| formula | symmetry | case | theory | remark | result | expt. |
|---|---|---|---|---|---|---|
| PtNiAl₂ | P2₁ | +0.8% biaxial strain parallel to (010) | DFT-PBEsol | - | volume 13.4 Å³ per atom | - |
| Sn3Ge2 | P4/mbm | +1% uniaxial strain along [110], other dimensions held | GFN1-xTB (tight binding) | - | energy relative to the unstrained cell 0.935 meV/atom; uniaxial stress, positive in tension 1.817 GPa | - |
| AlTaO₄ | Cmmm | - | WC | - | volume 10.4 Å³ per atom | AlTaO4 (C2/m): volume 11.73 Å³/atom (diffraction) |
| Pb₆SSe₂Te₃ | C2 | +0.8% biaxial strain parallel to (100) | SevenNet-l3i5 (machine-learned potential) | - | volume 32.4 Å³ per atom | - |
| L12 ScPd₃ | - | at the lattice parameters of LuPd₃ | DFT-PBE | - | bulk modulus 107 GPa | - |
| SnO | Pmn2₁ | +1.2% biaxial strain parallel to (010) | optB86b-vdW | - | lowest optical phonon at the zone centre (negative if imaginary) 97.13 cm⁻¹ | - |
| YAgSi | P6̄2m | - | DFT-PBEsol | doubtful | density of states within about 0.2 eV of the Fermi level 0.164 states/eV per atom | - |
| Ta₂O₅ | Cmmm | - | DFT-PBEsol | - | lowest optical phonon at the zone centre (negative if imaginary) 10.16 cm⁻¹; mean electronic relative permittivity 5.492; long-wavelength refractive index (mean over directions) 2.344 | Ta2O5 (phase not stated): electronic permittivity 4.84 (from refractive index squared), refractive index 2.28 (at 400 nm) |